[PET-OMat-S (machine-learned potential)] Zn2AuCaGe [No. 107]: volume = 20 Å³ per atom
[PET-OMat-S (machine-learned potential)] NiCoRh8 [No. 10]: volume = 14 Å³ per atom
[PBEsol] YScIn2N4 [P2/m]: volume = 13 Å³ per atom
[r2SCAN] AuCu3-type lanthanum tristannide: volume = 28 Å³ per atom [experimental value: volume 27.17 Å³/atom (diffraction)]
[r2SCAN] alpha-CdSO4 [Pmn21], at 4 GPa: volume = 12 Å³ per atom [experimental value: CdSO4 (Pmn21) at ambient pressure: volume 12.12 Å³/atom (diffraction)]
[PET-OMAD-S (machine-learned potential)] PdIn2 [Fm-3m]: volume = 21 Å³ per atom
[CHGNet 0.3.0 (machine-learned potential)] Si3C [No. 156], at 15 GPa (remark: doubtful: it relaxed to a cell whose proportions differ from the given one's by over 8%): volume = 13 Å³ per atom
[SG4] HfTa2NbC4 [Pmmm]: volume = 11 Å³ per atom
[HSE06] Cd2MgS2Te [No. 156]: volume = 28 Å³ per atom
[TM] NiAg3 [I4/mmm]: volume = 15 Å³ per atom
[HSE06] RhIr [No. 59]: volume = 14 Å³ per atom
[PBEsol] Ga4CO4 [I-4], +1.5% uniaxial strain along [110]: volume = 13 Å³ per atom
[HSE06] Ga2PSb [R3m], +1.2% biaxial strain in the (0001) plane: volume = 25 Å³ per atom
[PET-MAD-S 1.6 (machine-learned potential)] rock-salt TiN [Fm-3m]: volume = 10 Å³ per atom [experimental value: volume 9.49 Å³/atom (diffraction)]
[PBEsol] B3PAsSb [No. 156], at 4 GPa: volume = 14 Å³ per atom
[HSEsol] ZnPt2ScLa [No. 119]: volume = 20 Å³ per atom
[rVV10] Zr2Pt2S2Te5Se [Cm]: volume = 26 Å³ per atom
[rVV10] VZrCSi [No. 164]: volume = 14 Å³ per atom
[MS-PBEl] In2Zr2Sc4ON [No. 139]: volume = 18 Å³ per atom
[SCAN] AlIrHfCa [No. 216]: volume = 17 Å³ per atom
[vdW-DF-cx] Sn2CuNiCo [No. 156], -1% biaxial strain in the (11-20) plane: volume = 16 Å³ per atom
[MACE-MPA-0 (machine-learned potential)] AgRhMg4 [No. 123]: volume = 18 Å³ per atom
[LDA] ZnMgO2 [No. 59], -1.5% biaxial strain in the (100) plane: volume = 9 Å³ per atom
[LDA] AlGa2In3P2As4 [No. 1]: volume = 24 Å³ per atom